Benchmark for UAuGe (P63/mmc)

Volume
- calculated, DFT-r2SCAN: 22.16 Å³/atom
- expt.: 21.16 Å³/atom (diffraction)